r2SCAN predicts that NaMgN (No. 129) has a formation energy per atom of -0.45 eV/atom.
PBEsol predicts that Sc4TaGe3 (No. 140) has a formation energy per atom of -0.79 eV/atom.
r2SCAN predicts that U3Zr2C5 (No. 12) (spin-unpolarized) has a ρ_calc of 11.10 g/cm^3, a cohesive energy (E_coh) of 7.13 eV/atom and a density of states at the Fermi level of 0.75 per eV per atom.
r²SCAN+rVV10 gives TiV5C3 (C2/m) (remark: 36% if the elements aren't told apart) a surface area fraction of the dominant form on the equilibrium crystal shape of 18 %.
r2SCAN gives NiCu4Ge (No. 129) a volume of 11.8 Å³ per atom.
r2SCAN predicts that Tl2Zn3S4 (No. 21) has a theoretical bandgap energy of 1.95 eV.
r²SCAN+rVV10 predicts that Cs3TlW2S8 (No. 7) has a modulus of rigidity (G) of 9 GPa and an E of 22 GPa.
r2SCAN predicts that BaCaSiO4 (P3m1) has a volume of 14.6 Å³ per atom. When BaCaSiO4 (P63mc) is measured, the volume is 13.17 Å³/atom (diffraction).
r²SCAN+rVV10 predicts that Li3SbS4 (No. 31) has a ρ_calc of 2.61 g/cm^3, an E_hull (compound itself excluded from the hull) of -22 meV per atom and a cohesive energy (E_coh) of 3.48 eV/atom.
r2SCAN predicts that Sc2MnAl3 (No. 166) has a bulk modulus B_0 of 90 GPa.
r²SCAN+rVV10 predicts that TlBO3 (No. 62) has a volume of 11.7 Å³ per atom.
r²SCAN+rVV10 predicts that the (01-12) surface of NbBe3 (R-3m) has a specific surface energy of 2.92 J/m2.
r2SCAN gives IrSn3 (No. 64) a volume of 21.9 Å³ per atom.
r2SCAN gives ThMg2Ni9 (No. 166) a maximum local moment m_max of 0.38 μB, a magnetisation μ_0M of 0.19 T, an absolute DOS spin polarization at E_F of 53 % and an energy advantage of parallel spin alignment over the best alternative arrangement of 12 meV per magnetic atom.
r2SCAN gives TiO (No. 189) a magnetic moment per atom of 0.00 μ_B/atom.
r2SCAN gives Pd2AuTl (P4/mmm) a ρ_calc of 14.73 g/cm^3, an E_hull (compound itself excluded from the hull) of -18 meV per atom, a cohesive energy (E_coh) of 3.66 eV/atom and a density of states at the Fermi level of 0.13 per eV per atom.